GGA-PBEsol run on body-centered cubic Sr, -1.5% (111) biaxial strain finished: volume = 49.7 Å³/atom [measured: unstrained Sr (Fm-3m): volume = 56.32 Å³/atom (diffraction)]
rev-vdW-DF2 run on monoclinic Bi4Te4SeS [P2/m, No. 10], ε_[010] = -0.75%, uniaxial finished: volume = 32.2 Å³/atom
HSE run on monoclinic Ca2Pt2GaSn3 [Cm, No. 8], at 1 GPa finished: volume = 21.6 Å³/atom
HSE run on Ba2SrI6 [P-62m] finished: volume = 40.8 Å³/atom
PET-OMat-S+D3(BJ) (machine-learned potential) run on cyclododecasulfur (S), at 6 GPa finished: volume = 19.4 Å³/atom [measured: S (Pnnm) at ambient pressure: volume = 26.05 Å³/atom (diffraction)]
MACE-MPA-0 (machine-learned potential) run on tetragonal Tl2Ag2SeS [P4mm, No. 99] finished: volume = 25.6 Å³/atom
GGA-PBEsol run on Y3Ru2In [P4/mmm] finished: volume = 21.2 Å³/atom
PET-OMat-S+D3(BJ) (machine-learned potential) run on triclinic W2MoSe3STe2 [P1, No. 1], P1 ordered phase, 46% dissimilar pairs finished: volume = 21.0 Å³/atom
SevenNet-0 (machine-learned potential) run on monoclinic Nb3WTi2C6 [C2/m, No. 12] finished: volume = 10.9 Å³/atom
r2SCAN+D3(BJ) run on monoclinic TaMo2Se6 [Cm, No. 8], -0.8% (001) biaxial strain finished: volume = 20.6 Å³/atom
GGA-PBEsol run on tetragonal TiFe2Cd [P4/mmm, No. 123] (remark: doubtful) finished: volume = 13.5 Å³/atom
GGA-PBEsol run on hexagonal SrNiO3 [P63/mmc], at 3 GPa finished: volume = 11.4 Å³/atom
GGA-PBEsol run on Ti2PdSb3 [P-4m2] finished: volume = 19.7 Å³/atom
SOGGA run on Li3NbS2Se2 [Cmm2], -0.8% biaxial strain in the (100) plane finished: volume = 27.8 Å³/atom
r2SCAN+rVV10 run on monoclinic C21H12OSe2 [P2/c, No. 13] (remark: doubtful: the cells may differ in a second way, such as a distortion that only some of them made, so their differences needn't come from the stated change) finished: volume = 10.5 Å³/atom
SevenNet-l3i5 (machine-learned potential) run on Cs2CuF4 [I4/mmm] finished: volume = 19.8 Å³/atom